Calculated properties

ordered CdTe0.8Se0.2 (P3m1)
functional: HSE06 hybrid DFT
calculated minimum direct energy gap: 1.17 eV
calculated fundamental gap including spin–orbit effects: 0.87 eV
lab value: CdTe0.8Se0.2 (alloy, F-43m): band gap = 1.43 eV (photoluminescence)

WTl2O4 (P-3m1)
functional: HSE06 hybrid DFT
calculated minimum direct energy gap: 4.64 eV
calculated fundamental gap including spin–orbit effects: 4.24 eV
mass per unit volume: 7.36 g/cc
energy relative to the most stable decomposition products: 8 meV atom⁻¹
lab value: WTl2O4 (hexagonal): density = 7.854 g/cm³

cotunnite HfO2 (Pnma)
functional: HSE06 hybrid DFT
calculated minimum direct energy gap: 4.98 eV
lab value: HfO2 (monoclinic, P21/c): smallest direct gap = 5.61 eV (powder, 300 K, diffuse reflectance)

Ga3AlP4 (P-43m)
functional: HSE06 hybrid DFT
calculated minimum direct energy gap: 2.30 eV

Au3AgRb2I8 (C2/c)
functional: HSE06 hybrid DFT
calculated minimum direct energy gap: 1.15 eV
calculated fundamental gap including spin–orbit effects: 1.11 eV

PbCs2Br6 (Fm-3m)
functional: HSE06 hybrid DFT
calculated minimum direct energy gap: 1.12 eV

BeHg3Se4 (I-42m)
functional: HSE06+D3
calculated minimum direct energy gap: 0.89 eV
calculated fundamental gap including spin–orbit effects: 0.76 eV
mass per unit volume: 7.85 g/cc
energy relative to the most stable decomposition products: 21 meV atom⁻¹

CdAg2SiS4 (I-42m)
functional: HSE06 hybrid DFT
calculated minimum direct energy gap: 2.25 eV
calculated fundamental gap including spin–orbit effects: 2.10 eV
lab value: CdAg2SiS4 (Pmn21): band gap = 2.56 eV (powder, diffuse reflectance)

La2CaGeO6 (R-3)
functional: HSE06 hybrid DFT
calculated minimum direct energy gap: 6.50 eV
mass per unit volume: 6.17 g/cc
energy relative to the most stable decomposition products: 87 meV atom⁻¹

delafossite InAgO2
functional: HSE06 hybrid DFT
calculated minimum direct energy gap: 2.52 eV
lab value: smallest direct gap = 3.0 eV (3-layer polytype, powder, diffuse reflectance)

Dy2BaO4 (Pnma)
functional: HSE06 hybrid DFT
remark: 4f levels left out
calculated minimum direct energy gap: 4.75 eV

Sr3Ge2O7 (P21/m)
functional: HSE06 hybrid DFT
calculated minimum direct energy gap: 4.56 eV

Be2Sn2SbP3 (C2)
functional: HSE06 hybrid DFT
calculated minimum direct energy gap: 1.14 eV
calculated fundamental gap including spin–orbit effects: 0.93 eV

TiMnO3-I
functional: r2SCANh
calculated minimum direct energy gap: 3.16 eV
mass per unit volume: 4.66 g/cc
energy relative to the most stable decomposition products: -33 meV atom⁻¹
lab value: density = 4.54 g/cm³ (298 K)

GaCuSiSe4 (I-4)
functional: HSE06 hybrid DFT
calculated minimum direct energy gap: 2.59 eV
calculated fundamental gap including spin–orbit effects: 2.51 eV

Sr3P4 (Fdd2)
functional: HSE06 hybrid DFT
calculated minimum direct energy gap: 1.71 eV
calculated fundamental gap including spin–orbit effects: 1.52 eV

Ba2CaB2O6 (C2/m)
functional: HSE06 hybrid DFT
calculated minimum direct energy gap: 5.89 eV

ZrSrO3 (Cmcm)
functional: HSE06 hybrid DFT
calculated minimum direct energy gap: 5.10 eV

BeHg3Te4 (P-43m)
functional: HSE06 hybrid DFT
calculated minimum direct energy gap: 0.92 eV

BiLa3O6 (I213)
functional: HSE06 hybrid DFT
calculated minimum direct energy gap: 3.88 eV
calculated fundamental gap including spin–orbit effects: 3.55 eV

Ti2PbO6 (C2/m)
functional: HSE06 hybrid DFT
calculated minimum direct energy gap: 2.58 eV
calculated fundamental gap including spin–orbit effects: 2.29 eV

chalcopyrite-type BeSiP2, spin polarisation off
functional: r2SCAN meta-GGA
calculated minimum direct energy gap: 1.46 eV

SnGa2Te (I-42d)
functional: r2SCAN meta-GGA
calculated minimum direct energy gap: 0.29 eV
calculated fundamental gap including spin–orbit effects: 0.12 eV

Sr6HfO8 (Fm-3m)
functional: r2SCAN0
calculated minimum direct energy gap: 6.15 eV
mass per unit volume: 5.38 g/cc
energy relative to the most stable decomposition products: 23 meV atom⁻¹